Simulation summary

| Compound | Space group | System | Theory | Result | experimental value |
|---|---|---|---|---|---|
| Ti4GeSi7 | C2, No. 5 | uniaxial [001] strain of +3% | r²SCAN | lattice parameter a 8.502 Å; length of lattice vector b 8.279 Å; length of lattice vector c 4.954 Å; density ρ 4.388 g/cm³; average distance from each atom to its closest neighbor 2.537 Å; minimum distance from Si to its nearest neighbors 2.504 Å | - |
| GeSi4C5 | R3m, No. 160 | - | PBE | lattice parameter a 3.126 Å; length of lattice vector c 38.37 Å; density ρ 3.758 g/cm³; average distance from each atom to its closest neighbor 1.902 Å | - |
| Ru3Ni3P4 | Pmm2, No. 25 | uniaxial [001] strain of +0.8% | PBE | lattice parameter a 3.276 Å; length of lattice vector b 6.636 Å; length of lattice vector c 6.008 Å; density ρ 7.669 g/cm³; average distance from each atom to its closest neighbor 2.258 Å; minimum distance from P to its nearest neighbors 2.197 Å | - |
| HfZr2S6 | P-3m1, No. 164 | - | LDA | lattice parameter a 4.653 Å; length of lattice vector c 8.572 Å; density ρ 5.717 g/cm³; average distance from each atom to its closest neighbor 2.513 Å; minimum distance from Hf to its nearest neighbors 2.496 Å; maximum first-shell Hf–neighbour separation r_max 2.705 Å | - |
| WMoSe2Te2 | P-6m2, No. 187 | - | rev-vdW-DF2 | lattice parameter a 3.412 Å; length of lattice vector c 13.61 Å; density ρ 8.382 g/cm³; average distance from each atom to its closest neighbor 2.640 Å; minimum distance from Te to its nearest neighbors 2.711 Å; maximum first-shell Te–neighbour separation r_max 2.711 Å | - |
| KAs4O6I | P6/mmm, No. 191 | (0001) in-plane biaxial strain of +1.5% | PBE | lattice parameter a 5.447 Å; length of lattice vector c 9.508 Å; density ρ 3.818 g/cm³; average distance from each atom to its closest neighbor 2.126 Å; minimum distance from As to its nearest neighbors 1.853 Å; maximum first-shell As–neighbour separation r_max 1.853 Å | unstrained KAs4O6I (P6/mmm): a = 5.281, c = 9.169 Å (X-ray diffraction) |
| IrPt2NiSi4 | Pm, No. 6 | - | PBE | lattice parameter a 5.438 Å; length of lattice vector b 3.536 Å; length of lattice vector c 5.993 Å; density ρ 10.86 g/cm³; average distance from each atom to its closest neighbor 2.396 Å; lattice parameter β (conventional cell) 90.10 deg | - |
| PrMnCo | Ima2, No. 46 | (001) in-plane biaxial strain of -1.2% | PBE | lattice parameter a 5.275 Å; length of lattice vector b 7.258 Å; length of lattice vector c 4.933 Å; density ρ 8.959 g/cm³; average distance from each atom to its closest neighbor 2.644 Å; minimum distance from Mn to its nearest neighbors 2.465 Å | - |
| Ga2AlN3 | Cmc21, No. 36 | - | PBEsol | lattice parameter a 3.158 Å; length of lattice vector b 16.40 Å; length of lattice vector c 5.127 Å; density ρ 5.216 g/cm³; average distance from each atom to its closest neighbor 1.909 Å; minimum distance from Al to its nearest neighbors 1.887 Å | - |
| Mo3ReS8 | Pmm2, No. 25 | uniaxial [001] strain of +0.5% | PBE+D3(BJ) | lattice parameter a 3.131 Å; length of lattice vector b 12.04 Å; length of lattice vector c 5.480 Å; density ρ 5.873 g/cm³; average distance from each atom to its closest neighbor 2.392 Å; minimum distance from Mo to its nearest neighbors 2.397 Å | - |
| In3GaAs2Sb2 | P-4m2 | -0.75% biaxial strain in the (001) plane | PBE | lattice parameter a 4.431 Å; length of lattice vector c 12.70 Å; density ρ 5.377 g/cm³; average distance from each atom to its closest neighbor 2.692 Å; minimum distance from As to its nearest neighbors 2.691 Å; maximum first-shell As–neighbour separation r_max 2.692 Å | - |
| TiNbRu4IrAl3 | Amm2, No. 38 | - | PBEsol | lattice parameter a 3.061 Å; length of lattice vector b 4.296 Å; length of lattice vector c 21.24 Å; density ρ 9.730 g/cm³; average distance from each atom to its closest neighbor 2.558 Å | - |
| Ge2SiC | Pmm2 | at 3 GPa | PBEsol | lattice parameter a 3.308 Å; length of lattice vector b 3.766 Å; length of lattice vector c 10.41 Å; density ρ 4.747 g/cm³; average distance from each atom to its closest neighbor 2.142 Å; minimum distance from C to its nearest neighbors 1.903 Å | - |
| Hf3Zr2N5 | C2/m, No. 12 | uniaxial [100] strain of -3% | r²SCAN | lattice parameter a 10.34 Å; length of lattice vector b 3.240 Å; length of lattice vector c 7.892 Å; density ρ 11.30 g/cm³; average distance from each atom to its closest neighbor 2.235 Å; minimum distance from N to its nearest neighbors 2.211 Å | - |
| CaTiMoO6 | P312, No. 149 | uniaxial [0001] strain of -2% | r²SCAN | lattice parameter a 5.141 Å; length of lattice vector c 4.900 Å; density ρ 4.145 g/cm³; average distance from each atom to its closest neighbor 1.970 Å; minimum distance from Mo to its nearest neighbors 1.915 Å; maximum first-shell Mo–neighbour separation r_max 1.915 Å | - |
| FePd2PtNi4 | P4mm, No. 99 | - | PBE | lattice parameter a 3.749 Å; length of lattice vector c 7.310 Å; density ρ 11.29 g/cm³; average distance from each atom to its closest neighbor 2.543 Å; minimum distance from Pt to its nearest neighbors 2.578 Å; maximum first-shell Pt–neighbour separation r_max 2.777 Å | - |
| SrPbSn2O6 | I-42m, No. 121 | uniaxial [110] strain of -1% | PBE | lattice parameter a 5.733 Å; length of lattice vector c 8.405 Å; density ρ 7.553 g/cm³; average distance from each atom to its closest neighbor 2.188 Å; minimum distance from Sn to its nearest neighbors 2.067 Å; maximum first-shell Sn–neighbour separation r_max 2.103 Å | - |
| Pd2NBr | P42, No. 77 | - | PBE | lattice parameter a 7.307 Å; length of lattice vector c 6.206 Å; density ρ 6.149 g/cm³; average distance from each atom to its closest neighbor 2.033 Å | - |
| SnAl2GeO6 | R3, No. 146 | - | PBEsol | lattice parameter a 5.103 Å; length of lattice vector c 13.63 Å; density ρ 5.531 g/cm³; average distance from each atom to its closest neighbor 1.939 Å; minimum distance from Sn to its nearest neighbors 2.306 Å; maximum first-shell Sn–neighbour separation r_max 2.306 Å | - |
| Bi2MnFeO6 | R3, No. 146 | (0001) in-plane biaxial strain of +1.5% | PBEsol | lattice parameter a 5.574 Å; length of lattice vector c 13.16 Å; density ρ 8.789 g/cm³; average distance from each atom to its closest neighbor 2.031 Å; minimum distance from O to its nearest neighbors 1.933 Å; maximum first-shell O–neighbour separation r_max 2.090 Å | - |
| BaGe | Cmcm | +1% uniaxial strain along [001] | PBEsol | lattice parameter a 4.996 Å; length of lattice vector b 11.99 Å; length of lattice vector c 4.290 Å; density ρ 5.427 g/cm³; average distance from each atom to its closest neighbor 3.024 Å; minimum distance from Ge to its nearest neighbors 2.635 Å | BaGe (Cmcm): a = 5.057, b = 11.942, c = 4.299 Å (on the paper's own axes) |
| InGaAl2Sb4 | P-4m2, No. 115 | - | PBE | lattice parameter a 4.467 Å; length of lattice vector c 12.66 Å; density ρ 4.768 g/cm³; average distance from each atom to its closest neighbor 2.721 Å | - |
| Ba3HfZr2O9 | P4/mmm | - | r²SCAN | lattice parameter a 4.192 Å; length of lattice vector c 12.58 Å; density ρ 6.889 g/cm³; average distance from each atom to its closest neighbor 2.264 Å | - |
| Ti2SiGe | P-6m2, No. 187 | - | PBEsol | lattice parameter a 3.476 Å; length of lattice vector c 6.466 Å; density ρ 4.821 g/cm³; average distance from each atom to its closest neighbor 2.567 Å; minimum distance from Ti to its nearest neighbors 2.556 Å; maximum first-shell Ti–neighbour separation r_max 2.599 Å | - |
| MnPd2Ni | Pmm2, No. 25 | - | PBEsol | lattice parameter a 2.727 Å; length of lattice vector b 3.605 Å; length of lattice vector c 5.410 Å; density ρ 10.19 g/cm³; average distance from each atom to its closest neighbor 2.574 Å; minimum distance from Mn to its nearest neighbors 2.546 Å | - |
| InAl5N6 | R3, No. 146 | - | PBEsol | lattice parameter a 5.510 Å; length of lattice vector c 15.33 Å; density ρ 4.125 g/cm³; average distance from each atom to its closest neighbor 1.912 Å | - |
| Ga8N5P3 | P3m1, No. 156 | - | PBE | lattice parameter a 3.467 Å; length of lattice vector c 22.86 Å; density ρ 5.029 g/cm³; average distance from each atom to its closest neighbor 2.068 Å | - |
| InScGaAlO6 | R3, No. 146 | uniaxial [0001] strain of +1.5% | PBEsol | lattice parameter a 5.109 Å; length of lattice vector c 14.16 Å; density ρ 5.484 g/cm³; average distance from each atom to its closest neighbor 1.957 Å; minimum distance from Ga to its nearest neighbors 1.960 Å; maximum first-shell Ga–neighbour separation r_max 2.070 Å | - |
| Mo2Co21C6 | Fm-3m, No. 225 | - | PBE | lattice parameter a 10.34 Å | - |
| Ag2CuSn | P21/m, No. 11 | (001) in-plane biaxial strain of +1.2% | PBE | lattice parameter a 5.026 Å; length of lattice vector b 4.716 Å; length of lattice vector c 6.058 Å; density ρ 9.205 g/cm³; average distance from each atom to its closest neighbor 2.807 Å; minimum distance from Sn to its nearest neighbors 2.766 Å | - |
| polar orthorhombic HfO2 | Pca21, No. 29 | (001) in-plane biaxial strain of -0.75% | PBE | lattice parameter a 5.228 Å; length of lattice vector b 5.010 Å; length of lattice vector c 5.102 Å; density ρ 10.46 g/cm³; average distance from each atom to its closest neighbor 2.062 Å; minimum distance from O to its nearest neighbors 2.033 Å | unstrained HfO2 (tetragonal, P42/nmc): density = 10 g/cm³ (high-temperature form) |
| monoclinic InSe | - | uniaxial [010] strain of +0.75% | PBE+D3(BJ) | lattice parameter a 11.88 Å; length of lattice vector b 4.171 Å; length of lattice vector c 4.475 Å; density ρ 6.202 g/cm³; average distance from each atom to its closest neighbor 2.687 Å; minimum distance from Se to its nearest neighbors 2.687 Å | unstrained InSe (phase not stated): density = 5560 kg/m³, or 5.56 g/cm³ |